DFT results

PBEsol gives Pb2ZrNbO6 (P4mm) (+2.4% biaxial strain in the (001) plane, other dimensions held) a density of states within about 0.2 eV of the Fermi energy of 0.293 states/eV per atom, an E(ε) − E(0) of 14.12 meV/atom and an average of the two in-plane principal stresses (tension taken as positive) of 6.803 GPa. PBEsol gives C5 Hf1 Nb4 (R-3m) a density of states within about 0.2 eV of the Fermi energy of 0.258 states/eV per atom. PBE gives CoNi3B2 (Fmm2) (+1.5% biaxial strain in the (001) plane, other dimensions held) a density of states within about 0.2 eV of the Fermi energy of 0.725 states/eV per atom, a spin polarization P close to the Fermi level of -16.33 %, a highest spin magnetic moment among all atomic sites of 0.802 Bohr magnetons, an E(ε) − E(0) of 6.635 meV/atom and an average of the two in-plane principal stresses (tension taken as positive) of 7.947 GPa. PBEsol gives Si2 Ti1 (Fm-3m) a density of states within about 0.2 eV of the Fermi energy of 1.080 states/eV per atom, an average vF of 3.392 10⁵ m/s, a spin polarization P close to the Fermi level of 9.48 % and a highest spin magnetic moment among all atomic sites of 0.143 Bohr magnetons. PBEsol gives C4 Hf1 Mo2 Zr1 (C2/m) ((001) in-plane biaxial strain of -1.6%) a density of states within about 0.2 eV of the Fermi energy of 0.311 states/eV per atom, an E(ε) − E(0) of 11.11 meV/atom and an average of the two in-plane principal stresses (tension taken as positive) of -10.18 GPa. PBEsol predicts that As2 Cd1 Ru1 (R3m) has a density of states within about 0.2 eV of the Fermi energy of 0.830 states/eV per atom and an average vF of 3.567 10⁵ m/s. r²SCAN gives TaCrC2 (P4/mmm) a density of states within about 0.2 eV of the Fermi energy of 0.212 states/eV per atom, an average vF of 5.996 10⁵ m/s, a spin polarization P close to the Fermi level of 20.61 %, a G_Hill of 204.0 GPa, a Hill Young's modulus EH of 495.0 GPa and a C11 of 573.6 GPa. PBEsol gives Ir1 Pt3 Si4 (Pm) (-3% strain applied along the [001] axis) a density of states within about 0.2 eV of the Fermi energy of 0.215 states/eV per atom, an E(ε) − E(0) of 9.626 meV/atom and a tension-positive uniaxial stress of -6.855 GPa. vdW-DF-cx gives Hf2TiN3 (P-3m1) (-4.5% biaxial strain in the (0001) plane, other dimensions held) a density of states within about 0.2 eV of the Fermi energy of 0.290 states/eV per atom. PBEsol predicts that Ge1 Si1 V1 Zr1 (Pmm2) has a density of states within about 0.2 eV of the Fermi energy of 0.849 states/eV per atom. PBEsol gives Ge1 Si1 W1 (Cm) a density of states within about 0.2 eV of the Fermi energy of 0.135 states/eV per atom. PBEsol predicts that β1-PdZn (+2% strain applied along the [100] axis) has a density of states within about 0.2 eV of the Fermi energy of 0.241 states/eV per atom, an average vF of 9.830 10⁵ m/s, an E(ε) − E(0) of 2.567 meV/atom and a tension-positive uniaxial stress of 2.689 GPa. r2SCAN+D3(BJ) gives Mo1 S4 Ti1 (P-6m2) ([11-20]–[1-100] shear strain: +0.75%) (remark: doubtful) a density of states within about 0.2 eV of the Fermi energy of 0.145 states/eV per atom. optB88-vdW gives Ga1 P2 Sc1 (R-3m) a density of states within about 0.2 eV of the Fermi energy of 0.314 states/eV per atom and an average vF of 4.656 10⁵ m/s. PBE predicts that Mo1 N2 Ta1 (P-6m2) (under 4 GPa) has a density of states within about 0.2 eV of the Fermi energy of 0.398 states/eV per atom. revTPSS gives Co2 Ge1 Ni1 Si1 (P3m1) ([11-20]–[0001] shear strain: +6.75%) a density of states within about 0.2 eV of the Fermi energy of 0.743 states/eV per atom. PBEsol predicts that layered LiNiO2 ((0001) in-plane biaxial strain of -1.6%) has a density of states within about 0.2 eV of the Fermi energy of 0.590 states/eV per atom, an average vF of 1.723 10⁵ m/s, a spin polarization P close to the Fermi level of 99.91 %, a highest spin magnetic moment among all atomic sites of 0.735 Bohr magnetons, an E(ε) − E(0) of 4.901 meV/atom and an average of the two in-plane principal stresses (tension taken as positive) of -5.702 GPa. WC predicts that BaAl4 (I4/mmm) has a density of states within about 0.2 eV of the Fermi energy of 0.267 states/eV per atom. PBE gives Ru3 Si2 Y1 (P6/mmm) ((0001) in-plane biaxial strain of -3%) (remark: doubtful: the k-mesh, or the interpolation on it, may be too coarse) a density of states within about 0.2 eV of the Fermi energy of 0.914 states/eV per atom. PBE predicts that a 2D form of S5 Se1 Sn4 Te2 (both in-plane lattice constants changed by +1%) has a density of states within about 0.2 eV of the Fermi energy of 0.143 states/eV per atom, an E(ε) − E(0) of 1.458 meV/atom and an average in-plane stress (tensile positive) of 0.689 N/m. PBEsol predicts that W2MoN3 (P-6m2) has a density of states within about 0.2 eV of the Fermi energy of 0.526 states/eV per atom, a G_Hill of 172.3 GPa, a Hill Young's modulus EH of 450.0 GPa, a C11 of 674.3 GPa, a C12 of 198.8 GPa and a C13 of 253.2 GPa. rev-vdW-DF2 gives Pb2Zr2Se3Te3 (Amm2) a density of states within about 0.2 eV of the Fermi energy of 0.225 states/eV per atom. PBE predicts that ordered Nb0.25Ta0.75Al (Pmmm) has a density of states within about 0.2 eV of the Fermi energy of 0.372 states/eV per atom. MS2 gives Ga2 Ge2 Te5 (P-3m1) a density of states within about 0.2 eV of the Fermi energy of 0.362 states/eV per atom. PBEsol gives As1 O1 Zr2 (R-3m) (under 7.5 GPa) (remark: doubtful: the average over energy may be far from the value at the Fermi level itself, and can even change the other way) a density of states within about 0.2 eV of the Fermi energy of 0.536 states/eV per atom. r²SCAN gives N3 Nb1 V2 (P-6) ((0001) in-plane biaxial strain of +1.5%) (remark: doubtful: the average over energy may be far from the value at the Fermi level itself, and can even change the other way) a density of states within about 0.2 eV of the Fermi energy of 0.257 states/eV per atom. PBE gives CSi3 (R3m) (-1.2% biaxial strain in the (0001) plane) a density of states within about 0.2 eV of the Fermi energy of 0.205 states/eV per atom, an average vF of 7.214 10⁵ m/s and an average of the two in-plane principal stresses (tension taken as positive) of -0.875 GPa. LDA gives Si2C (P-3m1) a density of states within about 0.2 eV of the Fermi energy of 0.184 states/eV per atom. LDA (VWN) predicts that a sheet of GaSb has a density of states within about 0.2 eV of the Fermi energy of 0.412 states/eV per atom. PBEsol predicts that Zr5CN4 (C2/m) has a density of states within about 0.2 eV of the Fermi energy of 0.303 states/eV per atom. AM05 gives L12 LaSn3 (Pm-3m) (remark: doubtful) a density of states within about 0.2 eV of the Fermi energy of 0.590 states/eV per atom and an average vF of 6.235 10⁵ m/s. PBE gives rock-salt InP (Fm-3m) a density of states within about 0.2 eV of the Fermi energy of 0.555 states/eV per atom, an average vF of 7.055 10⁵ m/s, a G_Hill of 35.35 GPa, a Hill Young's modulus EH of 91.54 GPa, a C11 of 147.4 GPa and a C12 of 37.89 GPa. Experimentally, InP (F-43m) has a shear modulus of 34.3 GPa (isotropic average of measured elastic constants) and a Young's modulus of 89 GPa.